First-principles data

compound  space group  case  method  cell volume per atom [Å³/atom]  measured
cubic perovskite lanthanum orthoferrite  -  under an applied pressure of 6 GPa  CHGNet 0.3.0 (machine-learned potential)  11.9  LaFeO3 (Pnma) at ambient pressure: volume = 12.10 Å³/atom (50 K, diffraction)
Li₄Tl₃GaSe₈  #160  -  PBE  27.1  -
CrCoP  Pnma  -  PBEsol  10.7  -
antimony(III) sulfide  #166  -  PET-OMAD-S+D3(BJ) (machine-learned potential)  22.3  Sb2S3 (Pnma): volume = 24.38 Å³/atom (293 K, diffraction)
wurtzite indium(III) phosphide  #186  +1.6% uniaxial strain parallel to [11̄00]  r2SCAN  25.8  unstrained InP (F-43m): volume = 25.03 Å³/atom (diffraction)
MoWS₂Se₂  #187  -0.75% equibiaxial strain in (0001)  PBE+D3(BJ)  18.3  -
CaZrPb2Si2  Imm2  -  PET-OMat-S (machine-learned potential)  25.7  -
In₂B₃N₃Sb₂  #8  under an applied pressure of 5 GPa  PET-OMAD-S (machine-learned potential)  14.0  -
skutterudite LaRu₄P₁₂  -  +0.5% uniaxial strain parallel to [001]  PBEsol  15.3  -
orthorhombic silicon(IV) sulfide  #72  +2.4% equibiaxial strain in (001)  SevenNet-0+D3(BJ) (machine-learned potential)  24.8  unstrained SiS2 (Ibam): volume = 24.96 Å³/atom (diffraction)
LiCaCuAl  F-43m  -  SevenNet-l3i5 (machine-learned potential)  18.1  -
cubic CaTiO3  Pm-3m  -  vdW-DF-cx  11.5  CaTiO3 (Pnma): volume = 11.18 Å³/atom (diffraction)